WC predicts that CsVBr6 (F-43m) (on the lattice of CsVCl6) has a computed lowest direct bandgap of 0.272 eV.

DFT-LDA gives scheelite-type NaO4I (+0.5% biaxial strain parallel to (001)) a computed lowest direct bandgap of 1.249 eV.

LAK predicts that MgCs4As2 (R-3m, no. 166) has a computed lowest direct bandgap of 0.920 eV.

DD-r2SCANH predicts that CaB4O7 (Cmcm, no. 63) (biaxially strained by +3.6% in the (001) plane, cell otherwise fixed) has a computed lowest direct bandgap of 10.07 eV.

DSH gives C2N2S (Cmce, no. 64) a computed lowest direct bandgap of 7.585 eV.

GW (G0W0@PBE) gives SiO2 (P6222) a computed lowest direct bandgap of 8.952 eV. Measurements on SiO2 (P42/mnm) find an optical gap of 8.75 eV (single crystal, 290 K, optical absorption threshold).

r2SCAN0 gives Ba2Ca2Cd2AsPBi2 (Cm, no. 8) a computed lowest direct bandgap of 1.655 eV.

PBEsol+D3(BJ) gives Li2CuAsS4 (I-42m) a computed lowest direct bandgap of 1.083 eV.

HSE gives BAl2P2As (P3m1) a computed lowest direct bandgap of 1.744 eV and a hole effective mass (harmonic mean over directions) of 0.336 m_0.

HSE predicts that Sn2Al2BaO8 (P-3, no. 147) has a computed lowest direct bandgap of 4.607 eV and a hole effective mass (harmonic mean over directions) of 7.275 m_0.

HSE predicts that Ga4Al2As3Sb3 (P3m1) (+1.5% biaxial strain in the (0001) plane) has a computed lowest direct bandgap of 0.263 eV.

HSE predicts that Zn3Sn3Se4Te2 (P3m1, no. 156) (remark: doubtful: the gap is so narrow that the bands may be crossed or inverted) has a computed lowest direct bandgap of 0.603 eV.

HSE06+D3 gives C7H5P (Pc, no. 7) (at 1 GPa) a computed lowest direct bandgap of 3.942 eV.

ωB97X gives AgCuB2Se4 (I-4, no. 82) (biaxially strained by +1.5% in the (001) plane, cell otherwise fixed) a computed lowest direct bandgap of 7.071 eV.

HSE06+D3 gives CSe2 (P42/mnm, no. 136) (shear strain of +0.75% between the [110] and [001] directions) a computed lowest direct bandgap of 3.264 eV, a strain energy per atom of -0.144 meV/atom and a σ_shear of 0.010 GPa.

HISS predicts that ZrCuLa3S7 (P63, no. 173) (-1.2% biaxial strain parallel to (10-10)) has a computed lowest direct bandgap of 3.265 eV and a hole effective mass (harmonic mean over directions) of 1.104 m_0.

DD-RSH-CAM+SOC predicts that Hf4Se5S3 (Pm) has a computed lowest direct bandgap of 1.247 eV.

rev-vdW-DF2 predicts that C2F4 (P21/c, no. 14) (at 2 GPa) has a computed lowest direct bandgap of 4.961 eV.

GGA-PBEsol gives AlIn3P3As (Cm, no. 8) (biaxially strained by +2.4% in the (010) plane, cell otherwise fixed) a computed lowest direct bandgap of 0.507 eV.

LDA+U predicts that RuO4 (I-42m, no. 121) has a computed lowest direct bandgap of 2.103 eV.

MS1 predicts that N (C2221, no. 20) (at 2 GPa) has a computed lowest direct bandgap of 8.007 eV. Experiment gives N2 (Pa-3) an optical gap of 8.5 eV (film, 6 K, VUV absorption).

r²SCAN predicts that HfSi2O6 (C2, no. 5) (cell parameters taken from TiSi2O6) has a computed lowest direct bandgap of 6.087 eV.

HLE17 gives CoNaCs2C6N6 (Fm-3m, no. 225) (+3.6% biaxial strain parallel to (001)) a computed lowest direct bandgap of 4.386 eV.

DD-r2SCANH gives C6Al2Cl10N2S4 (P-1) (-2% uniaxial strain along [001]) a computed lowest direct bandgap of 2.498 eV.

HSE predicts that MgHg3Se4 (Pc) (+1% uniaxial strain along [001]) has a computed lowest direct bandgap of 0.593 eV.

DD-r2SCANH gives RbAgPtF6 (P312) a computed lowest direct bandgap of 6.699 eV.

DD-r2SCANH predicts that TaLi7O6 (R3, no. 146) (shear strain of +4.5% between the [11-20] and [1-100] directions) has a computed lowest direct bandgap of 7.781 eV.

HSE predicts that NiCaO2 (P4/mmm, no. 123) (remark: doubtful) has a computed lowest direct bandgap of 2.538 eV and a maximum local spin moment of 0.001 Bohr magnetons.

optB88-vdW gives HgInTeI (P3m1) (-0.8% biaxial strain in the (0001) plane) a computed lowest direct bandgap of 0.772 eV.

B3LYP predicts that zinc blende CdTe (F-43m, no. 216) (shear strain of +1.5% between the [001] and [110] directions) has a computed lowest direct bandgap of 1.728 eV. Measurements on unstrained CdTe (zinc blende, F-43m) find a band gap of 1.47 eV (298 K).

DFT-LDA predicts that SnZrLaKO6 (I-4, no. 82) (+1% biaxial strain parallel to (110)) has a computed lowest direct bandgap of 3.529 eV.

DD-r2SCANH gives C6H14O5 (C2, no. 5) (at 4.5 GPa) a computed lowest direct bandgap of 10.03 eV.